{"formula": "chalcopyrite MgSnAs2", "xc": "r2SCAN+rVV10", "lattice contribution to the thermal conductivity along a at room temperature (Boltzmann transport, r2SCAN functional) [W m-1 K-1]": 12.89, "lattice thermal conductivity along the b axis at room temperature (BTE, r2SCAN) [W m-1 K-1]": 12.89, "c-axis lattice thermal conductivity at room temperature from the Boltzmann transport equation with r2SCAN [W m-1 K-1]": 13.49, "mean free path above which phonons carry half of the heat at room temperature (Boltzmann transport, r²SCAN) [nm]": 280.7, "isotropic average of the lattice thermal conductivity tensor at room temperature without isotopic disorder (phonon Boltzmann equation, r2SCAN meta-GGA) [W m-1 K-1]": 13.35, "proportion of heat-carrying phonon scattering due to four-phonon interactions in an r2SCAN BTE calculation at room temperature [%]": 11.0}
{"formula": "HfZr7", "sg": "P-6m2", "xc": "DFT (r2SCAN)", "shear modulus of elasticity [GPa]": 43, "Young's modulus of elasticity [GPa]": 113}
{"formula": "ilmenite-type magnesium metagermanate", "experiment": "density 4.97 g/cm³ (ilmenite); MgGeO3 (Pbca): optical gap 5.68 eV (polycrystal, 295 K, diffuse reflectance)", "xc": "r2SCANh", "calculated minimum vertical gap between the valence and conduction bands [eV]": 6.05, "calculated E_g^SOC [eV]": 5.92, "theoretical density [g/cm^3]": 5.01, "energy above the convex hull of competing phases [meV/atom]": 9}
{"formula": "Na5Pd2Tl5", "sg": "C2/m, No. 12", "xc": "DFT (r2SCAN)", "net spin moment [μ_B/atom]": 0.00}